tetragonal InAsO4 [I41/amd]; r2SCAN meta-GGA; volume 12 Å³/atom
MnP-type WP [Pnma], +2% uniaxial strain along [100], other dimensions held; HSE06 hybrid DFT; calculated band gap 0.0 eV; vs expt.: unstrained WP (Pnma): band gap 0 eV (a metal, no gap)
orthorhombic InO [Immm]; GGA-PBEsol; volume 18 Å³/atom
γ-InSe [R3m]; HSE06+D3(BJ); calculated band gap 1.2 eV; vs expt.: band gap 1.32 eV (rhombohedral, indirect)